At the r²SCAN level, La2RuN3 (Immm) shows an E_form of -1.11 eV/atom.
According to r2SCAN+rVV10, KHf3N4 (P63/mmc, hexagonal) has a ρ_calc of 9.90 g/cc, a decomposition energy ΔE_d (compound minus competing phases) of 66 meV atom⁻¹, a cohesive energy per atom of 6.72 eV/atom and a density of states at the Fermi level of 0.13 per eV per atom.
At the PBEsol level, a (001) slab of Ba2Sc8Ir5Cu3 (I4/mmm, tetragonal) shows a surface formation energy of 0.21 J/m².
At the r²SCAN level, ZnInSbTe (Pmn21) shows a ρ_calc of 5.59 g/cc, a decomposition energy ΔE_d (compound minus competing phases) of 29 meV atom⁻¹ and a cohesive energy per atom of 2.55 eV/atom.
According to r²SCAN, ZnWN2 (P63mc, hexagonal) has an incompressibility of 274 GPa.
At the r2SCAN+U level, FeHf(BO3)2 (P-1, triclinic) shows a ρ_calc of 5.81 g/cc and a decomposition energy ΔE_d (compound minus competing phases) of 5 meV atom⁻¹.
According to r²SCAN, AgMg2InTe4 (P-42m, tetragonal) has an elastic shear modulus of 13.7 GPa and an E of 36.9 GPa.
At the r2SCAN+rVV10 level, the (103) surface of ThSe (I41md) shows a surface formation energy of 1.17 J/m².
According to r2SCAN+D4, BN (Fmm2, orthorhombic) has an energy per unit area required to peel a layer from the bulk of 20.4 meV/Å^2 and a non-dispersion part of the exfoliation energy of 6.1 meV/Å^2.
According to r2SCAN+rVV10, CdIn2Te4 (I-42m, tetragonal) has a volume per atom of 35.1 Å^3/atom. In the lab, CdIn2Te4 (I-4) shows a volume of 34.10 Å³/atom (diffraction).
At the r²SCAN level, Ta7Si5As6Se (P-4m2, tetragonal) shows an elastic shear modulus of 108 GPa and an E of 268 GPa.
According to r²SCAN, SmOI (P4/nmm, tetragonal) has an E_form of -3.00 eV/atom.
At the r²SCAN level, the (001) surface of Y4Pt9Al27 (C2/m) shows a work function of 4.01 eV.
At the r²SCAN level, spinel Zr3N4 shows a ρ_calc of 5.73 g/cc, a decomposition energy ΔE_d (compound minus competing phases) of 43 meV atom⁻¹ and a cohesive energy per atom of 6.93 eV/atom. As measured, Zr3N4 (phase not stated) has a density of 5.9 g/cm³.
According to r2SCAN+rVV10, a (110) slab of Rb2ZnO2 (Ibam, orthorhombic) has a surface formation energy of 0.46 J/m².
At the r2SCAN+rVV10, against HSE06's band edges level, interstitial H in Hf2N2Te (P21/m) shows a donor ionization energy of 0.80 eV, an E_A − E_V of 0.98 eV, a depth ΔE of the deepest defect level from the closer of E_c and E_v of 0.80 eV and a formation energy of interstitial H⁺ with the Fermi level at the valence band maximum of 0.74 eV.
At the r²SCAN level, RbBa2Pt8 (Cm, monoclinic) shows a decomposition energy ΔE_d (compound minus competing phases) of 58 meV atom⁻¹.
According to HSE06, LiCuZnTe2 (P3m1, trigonal) has an E_form of -0.59 eV/atom.
At the r²SCAN level, HfGeO4 (I41md, tetragonal) shows a volume per atom of 11.0 Å^3/atom. When HfGeO4 (I41/a) is measured, the volume is 10.34 Å³/atom (diffraction).
At the r2SCAN+U level, WBO4 (I41/amd, tetragonal) shows a max. atomic moment of 0.49 Bohr magnetons, a J_s of 0.00 T and an energetic preference for ferromagnetism over the lowest-lying alternative ordering of -43 meV per magnetic atom.
According to r2SCAN+rVV10, YGaTe (P4/nmm) has an incompressibility of 60 GPa.
At the r²SCAN level, a (211) slab of Nb3Rh (P4/mmm, tetragonal) shows a surface formation energy of 2.44 J/m².
At the r²SCAN level, Li5Zn2N3 (R3m) shows a minimum swap energy ΔE_swap over pairs of unlike atoms of 0.35 eV.
At the r²SCAN level, NdMgSi2 (I41/amd, tetragonal) shows an elastic shear modulus of 57 GPa and an E of 138 GPa.